Simulation summary

tetragonal MgSc₂Si₂ (P4/mbm)
functional: DFT (r2SCAN)
ρ: 3.04 g/cm³
energy relative to competing phases: -11 meV per atom
cohesive energy per atom: 4.53 eV per atom
DOS at the Fermi level: 0.31 per eV per atom

tetragonal Cr₂RbOF₅ (I4₁md)
functional: r2SCAN+U
maximum local magnetic moment: 2.26 Bohr magnetons
saturation magnetisation μ_0M_s: 0.00 T
ferromagnetic stabilization energy relative to the lowest competing magnetic order: -13 meV per magnetic atom

low-temperature orthorhombic ammonia borane (NH₃BH₃)
functional: r2SCAN+rVV10
crystal lattice energy: 95.4 kJ mol⁻¹

cubic strontium manganese trioxide, double counting: following, kelvin: 600
functional: PBEsol+DMFT at 600 K with no U on the anions, paramagnetic
DMFT bandgap E_g in the PM phase: 0.5 eV
largest long-lived local moment of the paramagnet along a single axis from dynamical mean-field theory: 2.7 Bohr magnetons
maximum DMFT instantaneous local moment √⟨m_z²⟩: 2.94 Bohr magnetons
measured: SrMnO3 (4H hexagonal perovskite, P63/mmc): band gap 2.5 eV (film, UV-Vis transmission)